1. Zn2Co3ReAsS7 (space group P-43m): r²SCAN modulus of elasticity in shear 62 GPa, modulus of elasticity in tension 158 GPa
2. Na2Li2NiCo2W2O11 (space group C2, no. 5): r2SCAN+U modulus of elasticity in shear 19 GPa, modulus of elasticity in tension 52 GPa
3. MgFe2Ni3Sb3 (space group I-4m2): r²SCAN modulus of elasticity in shear 53 GPa, modulus of elasticity in tension 137 GPa
4. suolunite (Ca2Si2O5(OH)2·H2O): r²SCAN modulus of elasticity in shear 44 GPa, modulus of elasticity in tension 108 GPa
5. VCr4Sb5 (space group P63/mmc, no. 194): r²SCAN modulus of elasticity in shear 52 GPa, modulus of elasticity in tension 128 GPa
6. TiV2Si (space group P42/mmc, no. 131): PBEsol modulus of elasticity in shear 59.4 GPa, modulus of elasticity in tension 161 GPa
7. CaBiO(PO4) (space group P21/c, no. 14): r2SCAN+rVV10 modulus of elasticity in shear 36 GPa, modulus of elasticity in tension 92 GPa
8. delafossite LaCuO2: r2SCAN+rVV10 modulus of elasticity in shear 26 GPa, modulus of elasticity in tension 72 GPa
9. Ti2VMn2C2 (space group I4/mmm, no. 139): r²SCAN modulus of elasticity in shear 126 GPa, modulus of elasticity in tension 292 GPa
10. ZrNbFe4 (space group F-43m, no. 216): r²SCAN modulus of elasticity in shear 88 GPa, modulus of elasticity in tension 220 GPa
11. hafnium(IV) oxide (space group P42/nmc, no. 137): r²SCAN modulus of elasticity in shear 64 GPa, modulus of elasticity in tension 173 GPa; vs experiment: HfO2 (P21/c): shear modulus = 109.2 GPa (powder, sonic resonance at room temperature); HfO2 (phase not stated): Young's modulus = 220 GPa
12. GaGe3Sb (space group Imma, no. 74): r2SCAN+rVV10 modulus of elasticity in shear 41 GPa, modulus of elasticity in tension 100 GPa
13. Y4Mn3Ga4Al (space group R3m, no. 160): r²SCAN modulus of elasticity in shear 52 GPa, modulus of elasticity in tension 127 GPa
14. CoAl3O6 (space group R32, no. 155), no spin: r²SCAN modulus of elasticity in shear 166 GPa, modulus of elasticity in tension 411 GPa
15. Fe2Al9 (space group P21/c, no. 14): r²SCAN modulus of elasticity in shear 64 GPa, modulus of elasticity in tension 159 GPa
16. V6InSn (space group Amm2): r²SCAN modulus of elasticity in shear 69 GPa, modulus of elasticity in tension 173 GPa
17. Fe3(PO4)(OH)6·3H2O (space group C2/m, no. 12): r2SCAN+U+rVV10 modulus of elasticity in shear 35 GPa, modulus of elasticity in tension 90 GPa
18. ScTa2Os4IrB2 (space group P4/mbm): r²SCAN modulus of elasticity in shear 152 GPa, modulus of elasticity in tension 389 GPa
19. TeO2 (space group P42/mnm): r2SCAN+rVV10 modulus of elasticity in shear 48 GPa, modulus of elasticity in tension 131 GPa; vs experiment: TeO2 (amorphous): Young's modulus = 50.7 GPa (298 K, ultrasonic); TeO2 (tetragonal, P41212): shear modulus = 20.15 GPa (298 K, Hill average from single-crystal constants, ultrasonic pulse)
20. KMn2Cu2AsSe2 (space group P4mm, no. 99): r²SCAN modulus of elasticity in shear 13 GPa, modulus of elasticity in tension 35 GPa
21. WMoS8 (space group P-1): r2SCAN+D4 modulus of elasticity in shear 16 GPa, modulus of elasticity in tension 41 GPa
22. Rb3AuO (space group Pnma): r²SCAN modulus of elasticity in shear 7 GPa, modulus of elasticity in tension 17 GPa
23. CuCl2 (space group I41/a): r²SCAN modulus of elasticity in shear 11 GPa, modulus of elasticity in tension 27 GPa
24. ZnCo2MnO4 (space group I-42m, no. 121): r2SCAN+U modulus of elasticity in shear 34 GPa, modulus of elasticity in tension 95 GPa
25. chromium(V) fluoride (space group Pbcm, no. 57): r2SCAN+U+rVV10 modulus of elasticity in shear 11 GPa, modulus of elasticity in tension 27 GPa
26. HfRu3 (space group Pm-3m, no. 221): r²SCAN modulus of elasticity in shear 93 GPa, modulus of elasticity in tension 249 GPa
27. Mo3NH2 (space group P-6m2): r²SCAN modulus of elasticity in shear 208 GPa, modulus of elasticity in tension 511 GPa
28. Ba3Sr6La6Al6Re4O35 (space group Immm, no. 71): r²SCAN modulus of elasticity in shear 95 GPa, modulus of elasticity in tension 239 GPa
29. LiCa6Ni3O12 (space group R-3): r²SCAN modulus of elasticity in shear 69 GPa, modulus of elasticity in tension 177 GPa
30. Rb2TlGaO4 (space group I-4): r²SCAN modulus of elasticity in shear 17 GPa, modulus of elasticity in tension 45 GPa
31. CoFeVO5 (space group C2/c): r2SCAN+U modulus of elasticity in shear 57 GPa, modulus of elasticity in tension 150 GPa
32. La2MoO5 (space group P4/m, no. 83): r²SCAN modulus of elasticity in shear 54 GPa, modulus of elasticity in tension 144 GPa